MgS (space group P4₂/mnm, no. 136) / r²SCAN / atomic volume 24 Å³/atom [measured: MgS (Fm-3m): volume 17.61 Å³/atom (diffraction)]
PtV₂Se₆ (space group C2/m, no. 12) / r²SCAN+rVV10 / atomic volume 20 Å³/atom
GeSi2O6 (space group P32) / r²SCAN / atomic volume 13 Å³/atom
BaN₄ (space group I4/mmm, no. 139) / GGA-PBEsol / atomic volume 18 Å³/atom
Zr₃SeS₅ (space group Cm, no. 8) / r²SCAN+rVV10 / atomic volume 23 Å³/atom
CaZnGaSi₅As₂ (space group P-3m1, no. 164) / r²SCAN / atomic volume 21 Å³/atom
MgGaSiAs₃ (space group Cc, no. 9) / r²SCAN+rVV10 / atomic volume 23 Å³/atom
ordered In₀.₄Al₀.₆As (space group C2, no. 5) / r²SCANh / atomic volume 25 Å³/atom
PoO₂ (space group P6₃/mmc, no. 194) / r²SCAN / atomic volume 31 Å³/atom [measured: PoO2 (Fm-3m): volume 15.33 Å³/atom (diffraction)]
HfGe₂N₄ (space group R-3m, no. 166) / HSE06+D3 / atomic volume 12 Å³/atom
NbMoGa₆ (space group P4/mmm, no. 123) / GGA-PBEsol / atomic volume 15 Å³/atom
MgTi₂TaN₄ (space group P4/mmm, no. 123) / r²SCAN / atomic volume 10 Å³/atom
Al₆C₅ (space group R-3c, no. 167) / HSE06 / atomic volume 14 Å³/atom
Ga2GeSe (space group I-42d) / HSE06 / atomic volume 24 Å³/atom
Li3TaZn2As4 (space group P-42m), no spin / HSEsol / atomic volume 21 Å³/atom
NaAlTe₂ (space group Ibam, no. 72) / r²SCAN+rVV10 / atomic volume 29 Å³/atom